First-principles data

In the lab, bulk RuAl2 (Fddd) shows a band gap of 0.3 eV (polycrystal, 95% dense, Arrhenius fit of resistivity above 500 K).
Q: What does HSE06 hybrid DFT give for the (110) surface of RuAl$_{2}$ [I4/mmm, #139] (13.3 Å thick)?
A: The calculated band gap is 0.00 eV.

Q: What does DFT (PBE) give for the (100) surface of Pd$_{2}$GeSi [Pmma, #51] (7.3 Å thick)?
A: The calculated band gap is 0.00 eV.

In the lab, NbAs2 (C2/m) shows a band gap of 0 eV (a metal, no gap).
Task: estimate the revPBE result for NbAs$_{2}$ [C2/m, #12].
Answer: calculated band gap 0.00 eV

Q: What does BLYP give for ZrP$_{2}$S$_{6}$ [P4$_{2}$/m, #84]?
A: The calculated band gap is 1.56 eV.